With RPBE, we obtain for PtAl2 (Fm-3m) (on the lattice of PtIn2) (remark: without LO-TO splitting) a top zone-centre optical mode of 146 cm⁻¹. Calculations on rock-salt ScN (Fm-3m) with AM05 (remark: without LO-TO splitting) yield a top zone-centre optical mode of 300 cm⁻¹. Measurements on ScN (Fm-3m) find a highest zone-centre phonon of 340.7 cm⁻¹ (film, spectroscopic ellipsometry).